Calculated properties

DFT-PBEsol gives GaAlP₂ (space group P3m1) an a of 3.844 Å, a unit cell dimension c of 6.329 Å, a density of 3.253 g/cm3 and a mean NN distance of 2.358 Å.
DFT-PBEsol predicts that MoPt (space group Pmma) has an a of 4.454 Å, a b-axis lattice constant of 2.718 Å, a unit cell dimension c of 4.914 Å, a density of 16.24 g/cm3 and a mean NN distance of 2.718 Å. In experiments on MoPt (Pmma), a = 4.475, b = 2.729, c = 4.914 Å (on the paper's own axes). In experiments on MoPt (phase not stated), the density is 15.7 g/cm³ (approximate).
DFT-PBEsol gives zinc-blende AlN an a of 4.380 Å, a density of 3.240 g/cm3, a mean NN distance of 1.897 Å and a mean separation ⟨d⟩ between aluminum and its 4 closest neighbors of 1.897 Å. Measurements on AlN (F-43m) find a = 4.38 Å (zincblende, 298 K). Measurements on AlN (point group 6mm, P63mc) find a density of 3.26 g/cm³.
DFT-PBEsol predicts that InAlPAs (space group P3m1) ((0001) plane strained biaxially by +1.2%) has an a of 4.127 Å, a unit cell dimension c of 6.654 Å, a density of 4.190 g/cm3, a mean NN distance of 2.447 Å, a minimum distance from As to its nearest neighbors of 2.503 Å and a longest As–neighbour distance in the first coordination sphere of 2.639 Å.